V2AlC MAX phase (P63/mmc) by HSE06+D3 → mean atomic volume 11.1 A^3/atom
rhombohedral Sn₄As₃ (R3̄m) by revPBE+D3 → lattice constant a 4.066 Å, lattice parameter c 35.620 Å; vs observed: a = 4.09, c = 36.06 Å (laitakarite type)
orthorhombic Fe₄O₅ (Cmcm) by HSE06+D3 (remark: D3 may have made this false) → spin moment at the Fe site 3.88 Bohr magnetons, spin moment at the O site 0.20 Bohr magnetons
trigonal bismuth telluroiodide (BiTeI) (P3m1) by r2SCANh (remark: the highest polar mode's) → zone-centre transverse optical phonon frequency 153 cm^-1
tetragonal indium (In) (I4/mmm) by r2SCANh (remark: from a calculation that gave no moduli) → C11 50.9 GPa, C12 36.7 GPa, C13 44.8 GPa, C33 41.4 GPa, C44 5.4 GPa, C66 6.5 GPa; vs observed: C11 = 45.2 GPa (tetragonal, single crystal), C12 = 40.06 GPa (bct, single crystal, 300 K), C13 = 40.51 GPa (tetragonal), C33 = 45.15 GPa (bct, single crystal, 300 K), C44 = 6.55 GPa (single crystal, 293 K), C66 = 12.2 GPa (single crystal, 293 K)
orthorhombic bismuth zinc oxyborate (Bi₂ZnB₂O₇) (Pba2) by r2SCANh → electronic part of the relative permittivity (ε_el) 4.08
cubic thallium cadmium sulfate (Tl₂Cd₂(SO₄)₃) (P2₁3) by HSEsol → mean atomic volume 14.7 A^3/atom; vs observed: volume = 14.89 Å³/atom (295 K, diffraction)
double perovskite cesium sodium iron chloride (Fm3̄m), geometry from r2SCAN+U with rVV10 dispersion by r2SCANh → calculated E_g^dir 2.76 eV; vs observed: optical gap = 2.48 eV (at 90 K, by optical absorption, on a single crystal)
rock-salt quicklime (Fm3̄m) by vdW-DF2 → lattice constant a 4.877 Å; vs observed: a = 4.81 Å (powder, X-ray diffraction)
alpha-diniobium carbide (Pnma) by optB88-vdW → formation enthalpy -0.53 eV per atom; vs observed: Nb2C (cph metal sublattice): formation enthalpy = -195 kJ/mol (298 K)
hcp hafnium by BLYP → isotropic modulus of rigidity 48.9 GPa, polycrystalline Young's modulus E 127 GPa, aggregate Poisson's ratio 0.294, C11 167 GPa, C12 66.7 GPa, C13 69.2 GPa; vs observed: shear modulus = 55.8 GPa (polycrystal average from elastic constants), Young's modulus = 138 GPa (hcp), Poisson's ratio = 0.281 (single crystal, Hill average of measured single-crystal constants), C11 = 188.1 GPa (hexagonal, single crystal, 298 K), C12 = 77.2 GPa (hcp, single crystal, 298 K, contains 4.1 mass% Zr), C13 = 66.1 GPa (hcp, single crystal, 298 K, contains 4.1 mass% Zr)
goslarite (ZnSO₄·7H₂O) by AM05 → mean atomic volume 9.0 A^3/atom
tetragonal rutile tin dioxide by BLYP → longitudinal sound velocity 6.41 km s⁻¹, transverse sound speed c_T 3.56 km s⁻¹, T_D 490 K; vs observed: longitudinal speed of sound = 6.95 km/s (cassiterite, mean value for mineral), transverse speed of sound = 3.818 km/s (rutile, 298 K, Hill average from single-crystal constants, ultrasonic pulse), Debye temperature = 570 K
ferrite (iron) by PBE0 → spin moment at the Fe site 3.10 Bohr magnetons; vs observed: ordered moment = 2.22 μB (bcc, for Fe, polarised neutron diffraction)
spinel CdSc₂S₄ by DFT (r2SCAN) → lattice constant a 10.770 Å; vs observed: a = 10.733 Å (spinel)
D03 triiron silicide by r2SCANh → mean atomic volume 11.3 A^3/atom; vs observed: volume = 11.24 Å³/atom (diffraction)
marcasite-type ruthenium diantimonide by rev-vdW-DF2 → longitudinal sound velocity 5.06 km s⁻¹, transverse sound speed c_T 3.01 km s⁻¹, T_D 352 K; vs observed: Debye temperature = 359 K (single crystal, calorimetric, specific heat)
α′-gallium(III) sulfide (Cc) by r2SCANh → mean atomic volume 21.9 A^3/atom; vs observed: volume = 21.34 Å³/atom (294 K, diffraction)
perovskite gadolinium manganite by r2SCAN+U → formation enthalpy -2.98 eV per atom
HgIn2Te4 (I-42m) by DFT (LDA) → mean atomic volume 33.0 A^3/atom; vs observed: HgIn2Te4 (I-4): volume = 33.81 Å³/atom (diffraction)
tetragonal zirconium dioxide (ZrO₂) (P4₂/nmc), at the r²SCAN equilibrium geometry by r2SCAN with independent particles and HSE06's gap, where absorption reaches 1 per μm (remark: by direct transitions alone, 0.09 eV above the indirect gap) → calculated E_g^opt 5.80 eV; vs observed: band gap = 5.8 eV (tetragonal)
tetragonal cadmium arsenide (Cd₃As₂) (I4₁/acd) by vdW-DF-cx → calculated energy gap 0.00 eV; vs observed: optical gap = 0.2 eV (5 K, infrared reflectivity)
chalcopyrite zinc silicon arsenide by PBE0 → electronic part of the relative permittivity (ε_el) 10.0; vs observed: electronic permittivity = 10.308 (in the basal plane)
zinc-blende boron phosphide (F4̄3m) by optB88-vdW → longitudinal sound velocity 11.3 km s⁻¹, transverse sound speed c_T 7.43 km s⁻¹, T_D 1061 K; vs observed: Debye temperature = 982 K
BiTeCl (P63mc) by r2SCAN+rVV10 → cohesive energy (E_c) 2.84 eV per atom
tetragonal beryllium sulfate (BeSO₄) (I4̄) by vdW-DF3-opt2 → formation enthalpy -1.94 eV per atom; vs observed: formation enthalpy = -288.05 kcal/mol (α, 298 K)
orthorhombic iron oxychloride (FeOCl) (Pmmn), geometry from r2SCAN+U with rVV10 dispersion by G₀W₀@r2SCAN → calculated energy gap 2.51 eV; vs observed: band gap = 1.9 eV
cubic aluminum (Al) (Fm3̄m) by r2SCAN+rVV10 → mean atomic volume 15.9 A^3/atom; vs observed: volume = 16.60 Å³/atom (diffraction)
monoclinic BaAl₄Se₇ (Pc), after r2SCAN+rVV10 structural relaxation by TASK → calculated energy gap 3.87 eV
orthorhombic Cs₂MgSn₃Se₈ (P2₁2₁2₁), after r2SCAN+rVV10 structural relaxation by G₀W₀@r2SCAN → calculated energy gap 2.69 eV; vs observed: band gap = 1.92 eV (orthorhombic)
pyrochlore KOs₂O₆ by r2SCAN0 → lattice constant a 10.034 Å; vs observed: a = 10.107 Å
orthorhombic chromium(II) chloride (CrCl₂) (Pnnm) by PBE+D3 (remark: D3 may have made this false) → lattice constant a 5.824 Å, b-axis length 6.495 Å, lattice parameter c 3.398 Å; vs observed: a = 6.624, b = 5.974, c = 3.488 Å (X-ray powder diffraction, on the paper's own axes)